{"compound": "CdZn3O4", "space_group": "Pm", "system": "+3% biaxial strain in the (001) plane", "method": "PBE", "lattice parameter along the a axis [Å]": 5.615, "lattice constant b [Å]": 3.456, "cell parameter along the c axis [Å]": 5.697, "density ρ [g cm⁻³]": 5.595, "mean nearest-neighbour (NN) spacing [Å]": 2.039, "shortest center-to-vertex distance in the Cd coordination polyhedron [Å]": 2.194}
{"compound": "trigonal Ag5AsInO6", "space_group": "P312, #149", "method": "MACE-MPA-0 (machine-learned potential)", "cell volume per atom [A^3/atom]": 13.9}
{"compound": "rock-salt chromium nitride", "method": "PBEsol", "remark": "not the ground state", "bulk modulus K [GPa]": 192, "measured": "bulk modulus 257 GPa (powder, 300 K, synchrotron X-ray diffraction in a large-volume press)"}
{"compound": "ZnCdC2O6", "space_group": "R-3", "method": "PBEsol", "formation energy from the elements [eV/atom]": -1.45}
{"compound": "La2MnCoSi2", "space_group": "P-4m2", "system": "+2.4% uniaxial strain along [110]", "method": "PBEsol", "density of electronic states g(E) within roughly 0.2 eV on either side of the Fermi level [states/eV per atom]": 0.884, "ΔE vs. the undeformed cell [meV atom⁻¹]": 6.169}
{"compound": "rhombohedral GdOPZn", "space_group": "R-3m, #166", "method": "MACE-MPA-0 (machine-learned potential)", "cell volume per atom [A^3/atom]": 17.1}
{"compound": "monoclinic Ag2NiSn", "space_group": "Pm, #6", "method": "PET-OMat-S (machine-learned potential)", "lowest optical phonon frequency at Γ (imaginary shown as negative) [cm^-1]": 43.35}
{"compound": "rhombohedral Al2AsSb", "space_group": "R3m, #160", "method": "PBE+D3(BJ)", "reciprocal of the direction-averaged inverse hole effective mass [mₑ]": 0.203, "VRH shear modulus G [GPa]": 34.92, "Hill Young's modulus E_H [GPa]": 87.88, "elastic modulus C11 [GPa]": 112.7, "elastic modulus C12 [GPa]": 36.58}
{"compound": "beta-quartz silica", "system": "uniaxial strain ε = +1% along [11-20]", "method": "PBEsol", "theoretical electronic band gap [eV]": 5.51, "measured": "unstrained SiO2 (phase not stated): band gap 9.0 eV (300 K)"}
{"compound": "rhombohedral BiLi2O6Sb", "space_group": "R3, #146", "method": "MACE-MPA-0 (machine-learned potential)", "remark": "without LO-TO splitting", "highest Γ-point phonon frequency [cm^-1]": 579}
{"compound": "rammelsbergite (nickel diarsenide)", "system": "uniaxial strain ε = +3.6% along [010]", "method": "PBEsol", "lowest optical phonon frequency at Γ (imaginary shown as negative) [cm^-1]": 115.6}
{"compound": "rhombohedral F6PtZn", "space_group": "R-3, #148", "system": "uniaxially strained by +1% along [11-20], zero transverse strain", "method": "WC", "remark": "doubtful", "reciprocal of the direction-averaged inverse hole effective mass [mₑ]": 3.256}